{"compound": "orthorhombic La2Cl3I3", "space_group": "Amm2", "system": "uniaxially strained by -0.75% along [100]", "method": "HSEsol", "theoretical bandgap energy [eV]": 2.7}
{"compound": "trigonal NaAgCl2", "space_group": "P-3m1", "system": "-1.5% isotropic strain within the (0001) plane", "method": "HSE06@PBE", "theoretical bandgap energy [eV]": 3.1}
{"compound": "M'-YTaO4", "space_group": "P2/c", "system": "-0.8% biaxial strain in the (001) plane", "method": "HSE06@PBE", "theoretical bandgap energy [eV]": 5.9, "measured": "YTaO4 (P2/c): optical gap 5.1 eV (at an unstated temperature, from absorption and luminescence, on a powder)"}
{"compound": "cubic Mg3ZnO4", "space_group": "Pm-3m", "system": "P = 20 GPa", "method": "HSE06@PBE", "theoretical bandgap energy [eV]": 4.9}
{"compound": "orthorhombic SiCO4", "space_group": "C2221", "method": "r²SCAN+D4", "theoretical bandgap energy [eV]": 7.0}
{"compound": "monoclinic As2Se3", "space_group": "C2/m", "method": "HSE06", "theoretical bandgap energy [eV]": 1.0, "measured": "As2Se3 (amorphous): optical gap 1.75 eV (approximate)"}
{"compound": "orthorhombic TaW2", "space_group": "Fmmm", "system": "ε_biax = +2.4% in the (001) plane, all other strains zero", "method": "PBE", "theoretical bandgap energy [eV]": 0.0}
{"compound": "trigonal Ge5Si", "space_group": "P-3m1", "method": "HSE06@PBE", "theoretical bandgap energy [eV]": 0.9}
{"compound": "ScY2AlO6", "space_group": "R3", "system": "on the lattice of ScIn2AlO6", "method": "B3LYP", "theoretical bandgap energy [eV]": 6.8}
{"compound": "orthorhombic tridymite (SiO2)", "space_group": "C2221", "method": "PBEsol", "theoretical bandgap energy [eV]": 5.6, "measured": "SiO2 (phase not stated): band gap 9.0 eV (indirect)"}
{"compound": "Ca2NH", "space_group": "P-3m1", "system": "on the lattice of Ca2NF", "method": "PBEsol", "theoretical bandgap energy [eV]": 1.7}
{"compound": "Sr", "space_group": "Fm-3m", "method": "HSE06", "theoretical bandgap energy [eV]": 0.0, "measured": "band gap 0 eV (fcc, a metal, no gap)"}